{"compound": "lithium chloride (LiCl2)", "space_group": "P-1, triclinic", "system": "(100) slab, 7.0 Å film", "method": "DFT-HSE06", "remark": "doubtful: it includes the strain energy of another functional's geometry", "E_surf [J m⁻²]": 0.06}
{"compound": "Ni-Au compound Ni4Au3", "space_group": "I4/mmm, tetragonal", "system": "(100) slab, 4.1 Å film", "method": "DFT-PBEsol", "D(E) averaged from about 0.2 eV below to about 0.2 eV above E_F [states/eV per atom]": 1.185, "spin polarization near the Fermi level [%]": -69.01, "largest local spin magnetic moment μ_spin [μ_B]": 0.804}
{"compound": "Pd-Ni compound PdNi2", "space_group": "Immm, orthorhombic", "system": "(100) slab, 3.9 Å film", "method": "DFT-PBEsol", "⟨d_NN⟩ [Å]": 2.403, "film thickness measured between the outermost atomic centers [Å]": 2.663, "shortest interatomic distance [Å]": 2.297}
{"compound": "orthorhombic CoLa2O4", "system": "Va_O⁰ defect (6-fold site), 28-atom cell", "method": "BEEF-vdW", "D(E) averaged from about 0.4 eV below to about 0.4 eV above E_F [states/eV per atom]": 0.303, "spin polarization near the Fermi level [%]": -73.41, "total magnetization of the cell [μ_B]": 8.002, "largest local spin magnetic moment μ_spin [μ_B]": 1.972}
{"compound": "cesium zirconium oxide (Cs2ZrO3)", "space_group": "Cmcm, orthorhombic", "system": "Ti_Zr defect, 1 in 6", "method": "DFT-HSE06", "substitution energy E_sub [eV]": 0.44}
{"compound": "ZnNaAsO4", "space_group": "I-4, tetragonal", "system": "(100) slab, 12.8 Å film", "method": "DFT-HSE06", "calculated minimum direct energy gap [eV]": 4.406}
{"compound": "Ru2SiGe", "space_group": "P21", "method": "MACE-MPA-0 (machine-learned potential)", "mixing energy relative to RuSi and RuGe in the P213 structure [meV per atom]": 5.675}
{"compound": "GdCuGe", "space_group": "P63/mmc", "method": "DFT-PBEsol", "V/N [A^3/atom]": 18.9}
{"compound": "aluminum indium vanadium oxide (AlInV2O8)", "space_group": "C2/m, monoclinic", "method": "revTPSS", "remark": "doubtful: it includes the strain energy of another functional's geometry", "E_f [eV/atom]": -2.25}
{"compound": "Hf2S3Se", "space_group": "Pm, monoclinic", "system": "freestanding sheet, 1 layer", "method": "optB88-vdW", "remark": "doubtful", "ionization energy [eV]": 6.36}
{"compound": "tin silicide (SnSi3)", "space_group": "P1, triclinic", "method": "DFT-HSE06", "density ρ [g cm⁻³]": 4.019, "⟨d_NN⟩ [Å]": 2.413, "unit-cell parameter a [Å]": 5.897, "lattice parameter b [Å]": 5.938, "lattice constant c [Å]": 7.185, "average distance from Si to its 4 nearest neighbors [Å]": 2.460}
{"compound": "Sc-Rh-Ni compound Sc3RhNi2", "space_group": "P4/mmm, tetragonal", "system": "(110) slab, 8.9 Å film", "method": "PET-OMat-S (machine-learned potential)", "E_surf [J m⁻²]": 1.29}
{"compound": "CsAsF4", "space_group": "C2", "system": "(100) surface, 11.4 Å film", "method": "HSEsol+SOC", "remark": "doubtful: it includes the strain energy of another functional's geometry", "E_surf [J m⁻²]": 0.07}
{"compound": "copper indium antimonide (CuIn2Sb2)", "space_group": "P21/c, monoclinic", "system": "(001) slab, 11.2 Å film", "method": "DFT-HSE06", "calculated band gap [eV]": 0.00}
{"compound": "Zr2Si2TeSe", "space_group": "P4mm", "method": "DFT-r2SCAN", "unit-cell parameter a [Å]": 3.632, "lattice constant c [Å]": 9.508}
{"compound": "Y2Ir4CuP3", "space_group": "P-4m2", "system": "neutral Y vacancy, 40-atom cell, from the pure elements", "method": "vdW-DF-cx", "remark": "doubtful: it includes the strain energy of another functional's geometry", "defect formation energy [eV]": 5.10}
{"compound": "lanthanum titanium oxide (LaTiO3)", "space_group": "C2/m, monoclinic", "system": "(001) slab, 11.7 Å film", "method": "AM05", "remark": "doubtful: the gap is so narrow that the bands may be crossed or inverted", "calculated band gap [eV]": 0.11, "experimental value": "bulk LaTiO3 (phase not stated): band gap = 0.2 eV (Mott insulating phase, approximate)"}
{"compound": "Ni-Cu-In compound Ni2Cu3In5", "space_group": "Cm, monoclinic", "method": "MACE-MPA-0 (machine-learned potential)", "elastic-constant Debye temperature T_D [K]": 253.5}
{"compound": "Ag-In-Sn compound Ag12In3Sn", "space_group": "Fmmm, orthorhombic", "system": "Ag_In⁰ defect (site 1 of 2), 32-atom cell", "method": "DFT-r2SCAN", "average displacement of first-nearest-neighbor atoms away from the defect site [Å]": -0.018, "largest atomic shift in the host crystal [Å]": 0.055}
{"compound": "barium iridium germanide (BaIrGe)", "space_group": "P4/nmm, tetragonal", "system": "(100) slab, 6.3 Å film", "method": "DFT-PBEsol", "WF [eV]": 2.47}
{"compound": "Pd-In-Al compound Pd2InAl", "space_group": "P4/mmm, tetragonal", "method": "DFT-r2SCAN", "remark": "doubtful", "average band velocity magnitude at E_F [10⁵ m/s]": 8.591}
{"compound": "scandium cobalt silicide (Sc3Co2Si4)", "space_group": "C2/m, monoclinic", "system": "(010) slab, 7.8 Å film", "method": "vdW-DF3-opt2", "D(E) averaged from about 0.2 eV below to about 0.2 eV above E_F [states/eV per atom]": 0.906}
{"compound": "AlSc2Cu3SiSe8", "space_group": "P-4, tetragonal", "method": "MS2", "calculated band gap [eV]": 1.39}
{"compound": "B2AsP", "space_group": "P-4m2, tetragonal", "method": "DFT-HSE06", "density ρ [g cm⁻³]": 4.230, "⟨d_NN⟩ [Å]": 1.994, "average distance from P to its 4 nearest neighbors [Å]": 1.977, "average distance from As to its 4 nearest neighbors [Å]": 2.045}
{"compound": "Na2Te3Mo3O16", "space_group": "C2, monoclinic", "method": "DFT-HSE06", "calculated largest spacing between adjacent energy levels near the Fermi level [eV]": 3.960, "calculated E_LUMO − E_HOMO [eV]": 3.960, "experimental value": "band gap = 2.95 eV"}
{"compound": "LiNiH3", "space_group": "Pm-3m", "system": "neutral H vacancy, 40-atom cell", "method": "DFT-r2SCAN", "average displacement of first-nearest-neighbor atoms away from the defect site [Å]": -0.026, "largest atomic shift in the host crystal [Å]": 0.087}
{"compound": "Al2Ag2STe3", "space_group": "C2, monoclinic", "method": "PET-OMAD-S (machine-learned potential)", "V/N [A^3/atom]": 27.3}
{"compound": "niobium platinum germanide (NbPtGe)", "space_group": "P21/m, monoclinic", "method": "r2SCAN+SOC", "D(E) averaged from about 0.4 eV below to about 0.4 eV above E_F [states/eV per atom]": 0.477}
{"compound": "PtZrSe2Te2", "space_group": "Cm, monoclinic", "method": "HSEsol", "D(E) averaged from about 0.2 eV below to about 0.2 eV above E_F [states/eV per atom]": 0.078}
{"compound": "MnFeAl2", "space_group": "Fm-3m", "method": "MACE-MPA-0 (machine-learned potential)", "E_f [eV/atom]": -0.29}
{"compound": "Sn3Ta2SSe9", "space_group": "P3m1, trigonal", "system": "Va_Ta⁰ defect (site 1 of 2), 45-atom cell, from the pure elements", "method": "HSE06+D3(BJ)", "remark": "doubtful: it includes the strain energy of another functional's geometry", "defect formation energy [eV]": 3.70}
{"compound": "Pd2Ni2GeTi", "space_group": "P4mm, tetragonal", "method": "DFT-r2SCAN", "unit-cell parameter a [Å]": 3.614, "lattice constant c [Å]": 6.389, "density ρ [g cm⁻³]": 8.971, "⟨d_NN⟩ [Å]": 2.440, "average distance from Pd to its 13 nearest neighbors [Å]": 2.869}